First-principles data

r²SCAN predicts that Au₂YSi₂ (I4/mmm) (on the lattice of YCu2Si2) (remark: without LO-TO splitting) has a highest optical phonon frequency at Γ of 643 cm^-1.

PBEsol predicts that ordered MgS₀.₈Se₀.₂ (C2/m) has a compression modulus of 75 GPa.

mTASK gives RhSrO₆I (P312) an effective mass of electrons of 1.62 m_e.

LDA predicts that Pd₂Ti (Immm) (remark: doubtful: it relaxed to a cell whose proportions differ from the given one's by over 8%) has a density of states within about 0.2 eV of the Fermi energy of 0.707 states/eV per atom and a mean Fermi velocity ⟨vF⟩ of 3.434 10⁵ m/s.

PBEsol gives PdHfTe₄ (P3̄m1) (remark: without LO-TO splitting) a highest optical phonon frequency at Γ of 204 cm^-1.

LDA predicts that NaCl-type strontium oxide (-1.6% biaxial strain in the (001) plane) (remark: without LO-TO splitting) has a highest optical phonon frequency at Γ of 254 cm^-1. In the lab, unstrained SrO (Fm-3m) shows a highest zone-centre phonon of 224.2 cm⁻¹ (TO mode).

PET-MAD-S 1.6 (machine-learned potential) gives LuBa₂PO₆ (Fm3̄m) (+1.6% biaxial strain in the (001) plane, other dimensions held) an elastic strain energy of 7.381 meV atom⁻¹ and a mean in-plane stress (negative in compression) of 5.666 GPa.

optB88-vdW predicts that Sn2HfS2Se4 (P3m1) has an effective mass of electrons of 0.43 m_e.

HSE06+D3(BJ) predicts that trigonal selenium (+1.5% biaxial strain in the (0001) plane) has a computed smallest direct gap of 1.975 eV. As measured, unstrained Se (P3221) has a smallest direct gap of 1.95 eV (at an unstated temperature).

HSEsol predicts that LaFrS₂ (P6₃/mmc) has a computed smallest direct gap of 3.489 eV.

SCAN gives magnesium selenide (P4₂/mnm) a volume per atom of 27.1 Å³ per atom.

PBEsol gives ordered Hg₀.₂Zn₀.₈Te (I4̄m2) (at 8 GPa) a volume per atom of 25.8 Å³ per atom.

PBEsol predicts that AlAgSiS₄ (I4̄) (remark: without LO-TO splitting) has a highest optical phonon frequency at Γ of 518 cm^-1.

LDA gives wurtzite-stannite ZnAg₂SiS₄ (+2% biaxial strain in the (001) plane, other dimensions held) a computed VBM–CBM gap of 1.06 eV. As measured, unstrained ZnAg2SiS4 (monoclinic, Pc) has a band gap of 3.28 eV (direct).

r²SCAN predicts that V4NiZn (P4/mmm) has a wavenumber of the lowest-lying optical phonon at the Brillouin zone centre (negative if imaginary) of 83.33 cm^-1.

GW (G0W0 from r²SCAN) gives potassium peroxide (C2/m) a computed smallest direct gap of 4.663 eV.

MACE-MPA-0 (machine-learned potential) predicts that CuNaC₂ (P4/mmm) (-0.5% uniaxial strain along [100]) has an elastic strain energy of 0.059 meV atom⁻¹ and a uniaxial stress (tension positive) of -0.208 GPa.

optB88-vdW predicts that Hf3TiIr4 (Imm2) (-0.5% biaxial strain in the (100) plane) has a density of states within about 0.2 eV of the Fermi energy of 0.686 states/eV per atom.

r²SCAN predicts that HfSeH₂ (R3m) (remark: without LO-TO splitting) has a highest optical phonon frequency at Γ of 1403 cm^-1.

PBEsol gives Ba2MgP2 (Cmc21) a volume per atom of 29.4 Å³ per atom.

PBEsol predicts that Ta2W3Ru4 (P-3m1) has a computed VBM–CBM gap of 0.00 eV.

r²SCAN gives NiRh₃Ca₂ (R3̄m) (+2% uniaxial strain along [1-100]) a wavenumber of the lowest-lying optical phonon at the Brillouin zone centre (negative if imaginary) of 101.7 cm^-1.

SevenNet-l3i5 (machine-learned potential) predicts that Sn₂Ni₅Au (I4/mmm) has a ΔEf of -0.12 eV/atom.

SevenNet-l3i5 (machine-learned potential) predicts that ScLaO₂ (R3̄m) has a G_VRH of 35.05 GPa, an isotropic Young's modulus in the Voigt–Reuss–Hill (VRH) scheme of 95.14 GPa, a second-order elastic constant C11 of 153.9 GPa, a second-order elastic constant C12 of 86.05 GPa, a second-order elastic constant C13 of 76.57 GPa and a second-order elastic constant C33 of 222.2 GPa.

HSE06+D3(BJ) predicts that Ga₃AlTeSe₂S (Pm) has a compression modulus of 35 GPa.

HSE06 gives In₅Sr (P6/mmm) a volume per atom of 28.0 Å³ per atom.

HSE06 predicts that Zn₂HgCdTe₂Se₂ (P2) has a ΔEf of -0.59 eV/atom.

PBEsol predicts that In₂Pd₄Mg₃ (P3̄m1) has a volume per atom of 16.7 Å³ per atom.

HSE06 predicts that SnAuAg (F4̄3m) (remark: without LO-TO splitting) has a highest optical phonon frequency at Γ of 133 cm^-1.

r²SCAN gives Al₂RhLi (Fm3̄m) an electron-phonon coupling strength λ of 0.408 and an electron mean free path at room temperature of 10.39 nm.

PET-OMAD-S (machine-learned potential) gives Cu₂LaSi₂ (Fmmm) a compression modulus of 106 GPa.

r²SCAN+D3(BJ)+SOC predicts that TaRbSI₄ (C2) has a ΔEf of -1.20 eV/atom.